| formula | symmetry | system | functional | remark | result | measured |
|---|---|---|---|---|---|---|
| Cs2PbF6 | P-3m1 | - | vdW-DF3-opt2 | - | elastic constant C33 34.85 GPa; elastic constant C44 14.88 GPa; Poisson's ratio (Hill average) 0.291; longitudinal speed of sound in a polycrystal 2.792 km/s; transverse speed of sound in a polycrystal 1.516 km/s; elastic Debye temperature 187.0 K | - |
| Zn2AlPN4 | I-4 | - | HSEsol | - | calculated band gap 4.37 eV | - |
| TiHfS4 | P-6m2 | - | r2SCAN+D3(BJ) | - | volume 20.8 Å³ per atom | - |
| cubic ReO3 | Pm-3m | - | MS1 | - | volume 13.4 Å³ per atom | volume = 13.02 Å³/atom (diffraction) |
| Zr3S2Se4 | P-3m1 | -2% biaxial strain in the (0001) plane | HSE06+D3(BJ) | - | calculated band gap 0.34 eV | - |
| Ga4Se3S | P63mc | +2.4% biaxial strain in the (0001) plane | r2SCAN+D3(BJ) | - | lattice constant a 3.801 Å; lattice constant c 31.45 Å; density 4.623 g/cm³; mean distance to the nearest neighbour 2.438 Å; shortest distance from Ga to its first shell of neighbours 2.396 Å; longest distance from Ga to its first shell of neighbours 2.470 Å | - |
| rock-salt GaN | - | +2% uniaxial strain along [001], other dimensions held | GGA-PBEsol | - | energy relative to the unstrained cell 3.326 meV/atom; uniaxial stress, positive in tension 6.425 GPa | - |
| NaLiCdTiO4 | I-4 | -3% biaxial strain in the (001) plane | r²SCAN | - | lattice constant a 4.858 Å; lattice constant c 8.958 Å; density 3.993 g/cm³; mean distance to the nearest neighbour 1.943 Å; shortest distance from Li to its first shell of neighbours 1.993 Å; longest distance from Li to its first shell of neighbours 1.993 Å | - |
| Ca2Au2CoNiP4 | C222 | - | rVV10 | - | density of states within about 0.2 eV of the Fermi level 0.470 states/eV per atom; spin polarisation near the Fermi level -34.83 %; largest spin moment on one atom 0.954 μB | - |
| CdS | I4/m | - | r²SCAN | - | lowest optical phonon at the zone centre (negative if imaginary) 33.32 cm⁻¹ | - |
| β-V2O5 | P21/m | +2.4% biaxial strain in the (001) plane, other dimensions held | rVV10 | - | energy relative to the unstrained cell 10.07 meV/atom; mean in-plane stress, positive in tension 5.254 GPa | - |
| Cd5HgSe4Te2 | P3m1 | - | Stillinger-Weber (force field) | without LO-TO splitting | highest zone-center phonon 247 cm⁻¹ | - |
| D022 TiAl3 | - | - | GGA-PBEsol | - | calculated band gap 0.00 eV | TiAl3 (phase not stated): band gap = 0 eV (metallic, no gap) |
| Bi2Te2Se | Immm | - | GGA-PBEsol | without LO-TO splitting | highest zone-center phonon 134 cm⁻¹ | Bi2Te2Se (R-3m): highest zone-centre phonon = 155 cm⁻¹ (at 10 K, by Raman scattering, on a single crystal) |
| MgCd2S2Se | Imm2 | - | r²SCAN | - | lowest optical phonon at the zone centre (negative if imaginary) 50.25 cm⁻¹; mean electronic relative permittivity 5.048; long-wavelength refractive index (mean over directions) 2.247 | - |
| MoSeTe | P63mc | - | r2SCAN+rVV10 | - | lowest optical phonon at the zone centre (negative if imaginary) 24.20 cm⁻¹ | - |
| ZrTi5N6 | P-3m1 | - | GGA-PBEsol | - | density of states within about 0.4 eV of the Fermi level 0.383 states/eV per atom; shear modulus (Hill average) 193.8 GPa; Young's modulus (Hill average) 475.9 GPa; elastic constant C11 534.0 GPa; elastic constant C12 145.8 GPa; elastic constant C13 189.3 GPa | - |
| Ag2Au2SnSb | P4mm | - | HISS | - | density of states within about 0.4 eV of the Fermi level 0.246 states/eV per atom | - |
| GaInNAs | Pmn21 | - | vdW-DF3-opt2 | - | calculated band gap 0.00 eV | - |
| B2NP | P3m1 | - | PET-OMAD-S (machine-learned potential) | - | elastic constant C44 159.9 GPa; Poisson's ratio (Hill average) 0.198; Vickers hardness (empirical estimate) 24.77 GPa; longitudinal speed of sound in a polycrystal 11.69 km/s; transverse speed of sound in a polycrystal 7.174 km/s; elastic Debye temperature 1147 K | - |
| LiCa2La3Co3Cu3 | C2 | - | HSE | doubtful: this method may have relaxed the cell to another structure than the given one | density of states within about 0.4 eV of the Fermi level 0.463 states/eV per atom; energy of mixing from CaLaCoCu and LiLaCoCu in the Amm2 structure 6.805 meV/atom | - |
| MoSi2-type Ti2Pd | I4/mmm | +0.75% biaxial strain in the (110) plane | HSE | - | volume 16.0 Å³ per atom | unstrained Ti2Pd (I4/mmm): volume = 16.00 Å³/atom (diffraction) |
| Ta6C5 | C2/m | - | GGA-PBEsol | - | volume 11.8 Å³ per atom | - |
| double perovskite Sr2AlTaO6 | - | - | HSE | - | calculated band gap 5.27 eV | - |
| PdNiGe | P4/nmm | -0.75% biaxial strain in the (110) plane | PET-OMAD-S (machine-learned potential) | - | volume 13.1 Å³ per atom | - |
| ScSn2 | Cmcm | - | HSEsol | - | density of states within about 0.2 eV of the Fermi level 0.374 states/eV per atom; shear modulus (Hill average) 47.80 GPa; Young's modulus (Hill average) 118.4 GPa; Poisson's ratio (Hill average) 0.238; longitudinal speed of sound in a polycrystal 4.498 km/s; transverse speed of sound in a polycrystal 2.637 km/s | - |
| NbCoGa2 | P4/mmm | - | SCAN+rVV10 | - | magnetic moment 0.18 μB per atom | - |
| InAl2P2Sb | I-4m2 | at 8 GPa | r²SCAN | - | lattice constant a 4.004 Å; lattice constant c 17.03 Å; density 4.289 g/cm³; mean distance to the nearest neighbour 2.398 Å; shortest distance from In to its first shell of neighbours 2.485 Å; longest distance from In to its first shell of neighbours 2.485 Å | - |
| Y2PdGe | Amm2 | - | r²SCAN | - | volume 22.9 Å³ per atom | - |
| MnCd3O4 | Pmmm | - | r²SCAN | - | formation energy -1.39 eV per atom | - |
| WMoS4 | P-6m2 | -3% uniaxial strain along [11-20] | GFN1-xTB (tight binding) | doubtful: it relaxed to a cell whose proportions differ from the given one's by over 8% | volume 17.0 Å³ per atom | - |
| Hf2TiSe3Te3 | P3m1 | +1.5% uniaxial strain along [11-20] | r2SCAN+D3(BJ) | - | mean transverse strain -0.293 % | - |